Computed values

## CsSnClI2 (space group P4/mmm, tetragonal), under 4 GPa pressure
DFT (PBE) results
average volume per atom: 38.3 Å3/atom

## SrAg4PSb (space group R3m, rhombohedral)
PET-OMat-S (machine-learned potential) results
average volume per atom: 22.1 Å3/atom

## Ba2SrSO6 (space group Fm-3m, cubic)
PET-MAD-S 1.6 (machine-learned potential) results
average volume per atom: 13.6 Å3/atom

## ScAlO3 (space group R3m, rhombohedral), -2% [11-20] uniaxial strain
PET-MAD-S 1.6 (machine-learned potential) results
average volume per atom: 10.3 Å3/atom
lab value: unstrained ScAlO3 (Pnma): volume = 9.30 Å³/atom (293 K, diffraction)

## TiN, under 3 GPa pressure
GFN1-xTB (tight binding) results
average volume per atom: 9.1 Å3/atom
lab value: TiN (Fm-3m) at ambient pressure: volume = 9.49 Å³/atom (diffraction)

## Hg2ZnSTe2 (space group P3m1)
PET-OMat-S (machine-learned potential) results
average volume per atom: 31.2 Å3/atom

## SnPbSTe (space group Pmn2_1, orthorhombic), biaxial ε∥ = -2%, (010) plane
rev-vdW-DF2 results
average volume per atom: 28.5 Å3/atom

## ZnSnO3 (space group R3c, rhombohedral), biaxial ε∥ = -2.4%, (0001) plane
PET-OMAD-S (machine-learned potential) results
average volume per atom: 11.0 Å3/atom

## PbSnSb2 (space group R3m, rhombohedral)
PBE+D3 results
average volume per atom: 41.6 Å3/atom

## SrAg4AsSb (space group R3m), -2.4% uniaxial strain along [0001]
DFT (PBEsol) results
average volume per atom: 21.0 Å3/atom

## Ti8Al4CN3 (space group P-3m1, trigonal)
DFT (PBEsol) results
average volume per atom: 13.1 Å3/atom

## Ga4N2PAs (space group I-42m), +2% biaxial strain in the (110) plane
r2SCAN meta-GGA results
average volume per atom: 16.5 Å3/atom

## TaWMo2Se8 (space group P-6m2)
PBE+D3(BJ) results
average volume per atom: 20.2 Å3/atom

## MnFe (space group Pm-3m, cubic), -3% [111] uniaxial strain
MEAM (force field) results
average volume per atom: 11.8 Å3/atom

## 1T-HfSe2 (space group P-3m1, trigonal), +1.6% [11-20] uniaxial strain
DFT-LDA results
average volume per atom: 23.5 Å3/atom

## GeCd2Zn5O8 (space group P3m1, trigonal)
DFT (PBEsol) results
average volume per atom: 13.2 Å3/atom